Calculated properties

[GGA-PBE] marcasite-type RuAs2 [Pnnm]: bulk elastic modulus = 149 GPa
[GGA-PBEsol] Co2Zr [Fd-3m]: length of lattice vector a = 6.809 Å, ρ = 8.800 g/cm3, average nearest-neighbor distance = 2.546 Å, shortest bond length from Zr to its first coordination sphere = 2.823 Å, maximum first-shell Zr–neighbour separation r_max = 2.948 Å [measured: a = 6.94 Å (MgCu2 type), density = 8.46 g/cm³]
[PBE+U] CsFe2O18P6 [Cm]: max. atomic spin moment ms = 4.130 μ_B
[GGA-PBEsol] C2NbSi [P63mc]: volume = 12 Å3/atom
[GGA-PBEsol] L10 FeNi, initial symmetry P4/mmm: volume = 11 Å3/atom [measured: volume = 11.49 Å³/atom (diffraction)]
[GGA-PBE] Mo3Si2Zr3 [R32], biaxially strained by +2% in the (0001) plane, cell otherwise fixed: DOS within ~0.2 eV of EF = 1.066 states/eV per atom
[rSCAN] HgSiSb2 [P4/mmm]: calculated bandgap energy = 0.0 eV
[rVV10] CrPtS4 [P2/m], biaxially strained by +3% in the (100) plane, cell otherwise fixed: net magnetization = 0.4 μ_B/atom
[PBE+D3(BJ)] Cd3Cl2Ga2O5 [I4/mmm]: volume = 14 Å3/atom
[optB88-vdW] S4Se4W3Zr [P-6m2], biaxial ε∥ = -1.2%, (0001) plane: volume = 20 Å3/atom
[SevenNet-l3i5 (machine-learned potential)] Ge3Si2Zr [I-4m2]: E_f = 0.1 eV atom⁻¹
[GW (G0W0 from PBE)] calcium titanium trioxide [Amm2]: calculated bandgap energy = 4.0 eV [measured: CaTiO3 (orthorhombic perovskite, Pnma): band gap = 3.62 eV (powder, 300 K, UV-vis diffuse reflectance)]
[GGA-PBEsol] Ge4Pd2PtRu [Pm]: ρ = 10.63 g/cm3, average nearest-neighbor distance = 2.462 Å, length of lattice vector a = 5.615 Å, lattice constant b = 3.556 Å, lattice parameter c = 6.254 Å, cell angle beta (conventional cell) = 90.15 deg
[AM05] AlN2Y [P3m1]: CBM effective mass = 0.31 m_0
[LDA] AgCoCu2 [C2/m], biaxial ε∥ = +1%, (001) plane: DOS within ~0.2 eV of EF = 1.000 states/eV per atom, avg. Fermi velocity vF = 2.693 10⁵ m/s, spin polarization near EF = -65.18 %, max. atomic spin moment ms = 1.527 μ_B
[PBE+D3(BJ)] Br4Sb [Cmmm]: ρ = 4.588 g/cm3, average nearest-neighbor distance = 2.699 Å, length of lattice vector a = 8.132 Å, lattice constant b = 9.907 Å, lattice parameter c = 3.965 Å, average nearest-neighbor distance at the 2-coordinate Br site = 2.772 Å